Computed values

compound, symmetry, system, functional, remark, result, experiment
Ta7W, C2/m, -, PET-OMat-S (machine-learned potential), -, formation enthalpy -0.02 eV per atom, -
Ag2CuAl5, Cmmm, ε_biax = -2.25% in the (010) plane, PET-MAD-S 1.6 (machine-learned potential), -, E_strained − E_unstrained 9.554 meV per atom; avg. in-plane stress (+ = tension) -4.487 GPa, -
HgI, I4/mmm, at 1 GPa, DD-RSH-CAM, -, calculated Eg^dir 2.575 eV, -
Cu2Ag, I4/mmm, -, TM, -, mean density of states in a window of roughly ±0.2 eV centred on EF 0.288 states/eV per atom; Fermi-surface average of vF 10.10 10⁵ m/s, -
AgZn2InSe4, Pm, -, HSE06 hybrid DFT, -, calculated Eg^dir 0.568 eV, -
AgF2, Immm, ε_biax = +4.5% in the (010) plane, r2SCAN+D3(BJ), -, unit-cell parameter a 3.566 angstrom; cell parameter along the c axis 5.683 angstrom; ρ 5.771 g/cm^3; average nearest-neighbor distance 2.165 angstrom; shortest center-to-vertex distance in the Ag coordination polyhedron 2.165 angstrom; distance from silver to the furthest atom in its first coordination sphere 2.165 angstrom, unstrained AgF2 (Pbca): density 5.942 g/cm³ (293 K)
Y4SnSbS2, P2/m, "(010)-plane biaxial strain: -2.4%, cell clamped out of plane", AM05, -, mean density of states in a window of roughly ±0.2 eV centred on EF 0.336 states/eV per atom, -
CuGe2As3, Cc, at 1 GPa, TASK, -, calculated bandgap 0.00 eV, -
Cs3Rb2CuBiSb, R3m, -, DFT (PBEsol), -, mean atomic volume 41.4 Å³/atom, -
Ge6SSe3Te2, P3m1, +3% biaxial strain in the (0001) plane, HSE06 hybrid DFT, -, unit-cell parameter a 4.107 angstrom; cell parameter along the c axis 20.30 angstrom; ρ 5.374 g/cm^3; average nearest-neighbor distance 2.723 angstrom; shortest center-to-vertex distance in the Ge coordination polyhedron 2.625 angstrom; strain component in the direction normal to (0001) -3.412 %, -
Ru2Co2Ag, I4mm, -, PET-OMat-S (machine-learned potential), -, frequency of the lowest Γ-point optical mode (negative values denote imaginary frequencies) 88.92 cm^-1, -
Fe3CoSi4, R3, -, r2SCAN meta-GGA, doubtful, "stiffness matrix element C44 127.2 GPa; νH 0.265; longitudinal wave speed cL in a polycrystal 7.708 km s⁻¹; speed of sound (shear waves, polycrystal) 4.361 km s⁻¹; Debye temperature from elastic constants 653.2 K", -
CaAuGa, Pnma, -, r2SCAN meta-GGA, -, mean atomic volume 21.2 Å³/atom, volume 21.31 Å³/atom (diffraction)
CoPd5, P-6m2, "(0001)-plane biaxial strain: +1.6%, cell clamped out of plane", DFT (PBEsol), -, average nearest-neighbor distance 2.662 angstrom; shortest center-to-vertex distance in the Co coordination polyhedron 2.567 angstrom; distance from cobalt to the furthest atom in its first coordination sphere 2.756 angstrom, -
BaSrCo2Rh4In8, P2/m, -, DFT (PBEsol), -, frequency of the lowest Γ-point optical mode (negative values denote imaginary frequencies) 56.23 cm^-1, -
CoPt2Cu, P4/mmm, -, SevenNet-0 (machine-learned potential), -, frequency of the lowest Γ-point optical mode (negative values denote imaginary frequencies) 59.71 cm^-1, -
FePt3Cd2, P4/mmm, at the lattice parameters of FePt3Zn2, WC, -, net magnetic moment μ 0.56 Bohr magnetons per atom, -
ZrS3, Cmcm, at 4.5 GPa, rMS-RPBEl, doubtful, hole effective mass (harmonic mean over directions) 1.553 m_e, "ZrS3 (P21/m) at ambient pressure: hole mass 0.87 m_e (along b, nano-ARPES)"
TiSe2, R-3m, at 8 GPa, rMS-RPBEl, -, mean density of states in a window of roughly ±0.2 eV centred on EF 0.302 states/eV per atom; Fermi-surface average of vF 5.078 10⁵ m/s, -
UBC, Cmcm, -, HSE06 hybrid DFT, -, mean atomic volume 11.4 Å³/atom, -
LaPtPO, P4/nmm, -, SevenNet-0 (machine-learned potential), doubtful: it relaxed to a cell whose proportions differ from the given one's by over 8%, formation enthalpy -1.88 eV per atom, -
C8H10N14O4, P-1, "+2% biaxial strain in the (001) plane, other dimensions held", PBEsol0, -, calculated bandgap 3.93 eV, -
TaCo2Ni, I-4m2, -, HISS, -, mean density of states in a window of roughly ±0.2 eV centred on EF 0.304 states/eV per atom; spin polarization around the Fermi energy -21.77 %; largest single-site spin moment (m_max) 2.199 μB, -
La3TiO4Cl5, Pnma, -, r2SCAN meta-GGA, -, electron effective mass m* 2.40 m_e, -
Ba2SnGeO6, P4/mmm, -, r2SCAN meta-GGA, -, mean atomic volume 13.1 Å³/atom, -
Sn3S2Se4, P3m1, -, DFT-LDA, -, hole effective mass (harmonic mean over directions) 0.554 m_e, -
TaPd6Zn, P4/mmm, -, r2SCAN meta-GGA, -, mean atomic volume 14.9 Å³/atom, -
Zr2TaMn3, P4/mmm, "+1.6% [001] uniaxial strain, lateral dimensions fixed", optPBE-vdW, doubtful, spin polarization around the Fermi energy -40.50 %; E_strained − E_unstrained 0.729 meV per atom; axial stress under uniaxial loading (tensile positive) 4.640 GPa, -
ZrPt2Ga, P4_2/mmc, -, SevenNet-0 (machine-learned potential), without LO-TO splitting, maximum zone-center phonon frequency (no LO-TO splitting) 216 cm^-1, -
TaNb3As2P2, Cm, "(001)-plane biaxial strain: +2.25%, cell clamped out of plane", r2SCAN meta-GGA, -, average nearest-neighbor distance 2.588 angstrom; shortest center-to-vertex distance in the P coordination polyhedron 2.553 angstrom; distance from phosphorus to the furthest atom in its first coordination sphere 2.605 angstrom, -
Hg4Cd3Se2Te5, R3m, -, PET-OMAD-S (machine-learned potential), without LO-TO splitting, maximum zone-center phonon frequency (no LO-TO splitting) 179 cm^-1, -
beta-Ti, -, -, r2SCAN+SOC, -, mean density of states in a window of roughly ±0.2 eV centred on EF 2.212 states/eV per atom; Fermi-surface average of vF 2.963 10⁵ m/s, -